Crystal	Symmetry	System	Theory	Remark	Result	observed
tantalum silicide Ta₄Si	Ccce, no. 68	-	r2SCAN	-	density ρ 14.55 g cm⁻³; energy relative to the most stable decomposition products 102 meV per atom; energy of cohesion 7.58 eV/atom; density of states at the Fermi level 0.60 per eV per atom	-
NiO₆SiW	P2₁, no. 4	-	r2SCAN+U	-	mean atomic volume 11.4 Å³/atom	-
SrIr2O5	Cmcm	-	r2SCAN	-	mean atomic volume 12.8 Å³/atom	-
yttrium boride Y₇B	Amm2, no. 38	-	r2SCAN	-	mean atomic volume 29.8 Å³/atom	-
zinc vanadium nitride ZnVN₂	Pna2₁, no. 33	j: 0.3, double counting: following, bands: pbesol, kelvin: 600	PBEsol+DMFT at 600 K with J = 0.3 eV, paramagnetic	-	DMFT-calculated electronic gap of the paramagnet 0.0 eV; mass enhancement m*/m from DFT+DMFT 1.70; DMFT electronic specific heat coefficient per formula unit 23.9 mJ/(mol K²); maximum single-axis long-lived local moment of the paramagnetic phase from DMFT 0.60 μB; largest unscreened (instantaneous) local moment along one axis within DMFT 1.60 μB	-
CrO₅P	Pnma, no. 62	double counting: following, kelvin: 600	PBEsol+DMFT at 600 K, paramagnetic	-	paramagnetic DFT+DMFT gap 0.8 eV; maximum single-axis long-lived local moment of the paramagnetic phase from DMFT 1.00 μB; largest unscreened (instantaneous) local moment along one axis within DMFT 1.81 μB	-
BHfO₅Rh	P2₁/c, no. 14	-	r2SCAN	-	E_form -2.44 eV/atom	-
Cs2HgO2	I4/mmm	-	r2SCAN	-	net magnetization 0.00 μB per atom	-
intermetallic Fe₆CoPt (210)	Pm-3, no. 200	-	r2SCAN	-	γ_surf 2.30 J/m2	-
Fe3GaAs2	R-3m	-	r2SCAN	-	E_form 0.04 eV/atom	-
Ge₂Si	Imma, no. 74	-	r2SCAN	-	net magnetization 0.00 μB per atom	-
molybdenum nitride Mo₂N₃	Cmc2₁, no. 36	(110) surface	r2SCAN	perhaps lowered by a distortion	γ_surf 0.91 J/m2	-
intermetallic MnPdZn	Pnma, no. 62	-	r2SCAN	-	net magnetization 0.00 μB per atom	-
Zr2Co2NiCuAl2	R3m	-	PBEsol	the magnetic order is undecided	net magnetization 0.08 μB per atom	-
I₂Te₂Th	C2/m, no. 12	-	r2SCAN+rVV10	-	net magnetization 0.00 μB per atom	-
Ti8Cu3Te	C2/m	-	optB86b-vdW	-	E_form -0.16 eV/atom	-
Ni4Cu	R-3m	-	PBEsol	-	bulk elastic modulus 217 GPa	-
thallium bismuth selenide TlBiSe₂	Fd-3m, no. 227	-	r2SCAN+rVV10	-	bulk elastic modulus 46 GPa	TlBiSe2 (R-3m): bulk modulus = 35.1 GPa (powder, equation of state under pressure)
lanthanum palladium silicide La₂Pd₁₂Si₇	P-3, no. 147	(10-11) surface	r2SCAN	-	γ_surf 1.42 J/m2	-
magnesium beryllium hydride MgBeH₄	Cmcm, no. 63	-	r2SCANh	-	mean atomic volume 8.9 Å³/atom	-
intermetallic LuScVFe₃ (110)	P2₁3, no. 198	-	r2SCAN	-	work function Φ 3.58 eV	-
vanadium phosphide V₂P	Pnma, no. 62	(001) surface	r2SCAN	-	work function Φ 4.48 eV	-
magnesium gallium tin oxide MgGa₂SnO₆	Pna2₁, no. 33	-	r2SCAN	-	E_form -2.19 eV/atom	-
intermetallic Ni₂Bi	C2/m, no. 12	-	r2SCAN+rVV10	-	mean atomic volume 17.1 Å³/atom	-
intermetallic HfFe₃Co₄	Im-3m, no. 229	-	r2SCAN	-	shear modulus G 102 GPa; elastic modulus 258 GPa	-
gold ruthenium oxide Au₂RuO₃	C2/m, no. 12	-	r2SCAN	-	mean atomic volume 14.2 Å³/atom	-
FeMgNiSe₄Sn	Pmmn, no. 59	-	r2SCAN+rVV10	-	mean atomic volume 21.7 Å³/atom	-
thorium telluride ThTe₂	P4/nmm, no. 129	-	r2SCAN+rVV10	-	net magnetization 0.00 μB per atom	-
iron chromium oxide Fe₂Cr₂O₉	C2/m, no. 12	-	r2SCAN+U+rVV10	-	E_form -1.53 eV/atom	-
intermetallic MgMnNi₄	F-43m, no. 216	-	r2SCAN	-	E_form -0.16 eV/atom	-
Sc3AsSe6	F222	-	r2SCAN+rVV10	-	E_form -1.50 eV/atom	-
hafnium niobium oxide Hf₂NbO₆	P2₁/c, no. 14	-	r2SCAN	-	mean atomic volume 12.3 Å³/atom	-